{"compound": "triclinic SnSi3As4S4", "space_group": "P1", "method": "vdW-DF2", "cell volume per atom [A^3/atom]": 27.5}
{"compound": "Ge3Te4", "space_group": "R-3m", "method": "rev-vdW-DF2", "mean density of states in a window of roughly ±0.4 eV centred on E_F [states/eV per atom]": 0.538}
{"compound": "RbSbTe2", "space_group": "R3m", "system": "(11-20) surface, 8.9 Å film", "method": "hybrid DFT (HSE06)", "theoretical energy band gap [eV]": 1.77}
{"compound": "Ca2Ta2O7", "space_group": "Fd-3m", "system": "Bi substituting for Ta, 1 in 8", "method": "hybrid DFT (HSE06)", "theoretical energy of the lowest unoccupied state relative to the highest occupied state [eV]": 2.175}
{"compound": "monoclinic Ti4TaAl5", "space_group": "P2/m", "method": "PET-OMat-S (machine-learned potential)", "cell volume per atom [A^3/atom]": 16.3}
{"compound": "tetragonal HfTiMo2W2O18", "space_group": "I4mm", "method": "HISS", "remark": "doubtful: the cells may be in different spin or electronic states, so their differences needn't come from the stated change", "mean density of states in a window of roughly ±0.4 eV centred on E_F [states/eV per atom]": 0.141, "max. atomic spin moment m_s [μ_B]": 1.501}
{"compound": "ErIr2Si2", "space_group": "I4/mmm", "method": "hybrid DFT (HSE06)", "mean density of states in a window of roughly ±0.4 eV centred on E_F [states/eV per atom]": 0.232, "DOS spin polarization near E_F [%]": 1.80, "max. atomic spin moment m_s [μ_B]": 3.005, "observed": "ordered moment 8.76 μB (for Er, neutron diffraction and Mössbauer study)"}
{"compound": "Pd7GaAs2", "space_group": "I4/mmm", "method": "TM", "remark": "doubtful: it includes the strain energy of another functional's geometry", "formation enthalpy [eV atom⁻¹]": -0.43}
{"compound": "orthorhombic ZrIBr2", "space_group": "Cmcm", "system": "neutral vacancy on the iodine sublattice, supercell size: 32 atoms", "method": "r²SCAN+D3(BJ)", "remark": "doubtful: the cells may differ in a second way, such as a distortion that only some of them made, so their differences needn't come from the stated change", "mean density of states in a window of roughly ±0.4 eV centred on E_F [states/eV per atom]": 0.482}
{"compound": "rhombohedral KLuO2 (11-20)", "space_group": "R-3m", "system": "thickness t = 8.4 Å", "method": "r²SCAN+D3(BJ)-ATM", "ionization potential [eV]": 3.62}
{"compound": "monoclinic YHOS (010)", "space_group": "P2_1/m", "system": "thickness t = 3.9 Å", "method": "DFT (r2SCAN)", "surface energy [J/m2]": 0.63}
{"compound": "tetragonal BaMg2AuAg (100)", "space_group": "I4mm", "system": "thickness t = 6.7 Å", "method": "DFT-LDA", "electron work function [eV]": 2.76}
{"compound": "InAl3As4", "space_group": "P3m1", "system": "(11-20) surface, 4.1 Å film", "method": "DFT-LDA", "theoretical direct band gap [eV]": 2.046}
{"compound": "monoclinic pentatungsten trisilicide", "space_group": "C2/c", "method": "DFT (r2SCAN)", "cell length a [Å]": 10.81, "lattice constant b [Å]": 9.616, "c-axis lattice parameter [Å]": 4.943}
{"compound": "orthorhombic La3Rh2InGa2", "space_group": "Amm2", "method": "DFT-LDA", "mean density of states in a window of roughly ±0.4 eV centred on E_F [states/eV per atom]": 0.790}
{"compound": "rhombohedral Sn3Si5C6Ge2", "space_group": "R3m", "method": "r²SCAN+SOC", "remark": "doubtful: it includes the strain energy of another functional's geometry", "formation enthalpy [eV atom⁻¹]": 0.37}
{"compound": "PdCuZnAl", "space_group": "P4mm", "system": "(110) surface, 6.4 Å film", "method": "DFT (r2SCAN)", "remark": "doubtful", "mean density of states in a window of roughly ±0.2 eV centred on E_F [states/eV per atom]": 0.377}
{"compound": "Hf5Ge3", "space_group": "P63/mcm", "system": "Au substituting for Hf (15-fold site), 1 in 20", "method": "DFT (PBEsol)", "substitution energy E_sub [eV]": 1.57}
{"compound": "tetragonal V8Sn (101)", "space_group": "I4/mmm", "system": "thickness t = 8.6 Å", "method": "N12", "remark": "doubtful: it includes the strain energy of another functional's geometry", "surface energy [J/m2]": 2.36}
{"compound": "monoclinic Sb2S2Se", "space_group": "C2/m", "system": "neutral vacancy on the selenium sublattice, 30-atom simulation cell, with respect to the elemental phases", "method": "HSE06+D3(BJ)", "remark": "doubtful: it includes the strain energy of another functional's geometry", "E_form [eV]": 1.86}
{"compound": "hexagonal Hf3Rh2PdAl3 (10-10)", "space_group": "P-62m", "system": "thickness t = 18.5 Å", "method": "r²SCAN+SOC", "mean density of states in a window of roughly ±0.2 eV centred on E_F [states/eV per atom]": 0.588}
{"compound": "tetragonal Cs2WClBr5", "space_group": "I4mm", "method": "DFT (PBEsol)", "mean density of states in a window of roughly ±0.4 eV centred on E_F [states/eV per atom]": 0.817}
{"compound": "Sr2Bi2O2S3", "space_group": "C2/m", "method": "MACE-MPA-0 (machine-learned potential)", "bulk elastic modulus [GPa]": 36}
{"compound": "tetragonal LuMn2Ge2", "space_group": "I4/mmm", "method": "DFT (r2SCAN)", "net magnetization [μB/atom]": 1.00}